formula	space group	theory	atomic volume [A^3/atom]	expt.
Ti2ReGa5	P4/mmm, No. 123	r2SCAN meta-GGA	15.1	-
Cs2AgI3	Pnma, No. 62	r²SCAN+rVV10	45.2	volume = 45.63 Å³/atom (diffraction)
Y2BeC2	I4/mmm, No. 139	r²SCAN+rVV10	15.3	-
Cs3BiV2O8	P-3m1, No. 164	r2SCAN meta-GGA	19.6	-
Cu3Mg16O19	R-3, No. 148	r²SCAN+U	9.3	-
InAsO4	Pnma, No. 62	r²SCAN+rVV10	13.2	-
YN	P63/mmc, No. 194	r2SCAN meta-GGA	17.1	YN (Fm-3m): volume = 14.50 Å³/atom (diffraction)
ZnInGaP4H4	P-421m, No. 113	HSE06 hybrid DFT	19.3	-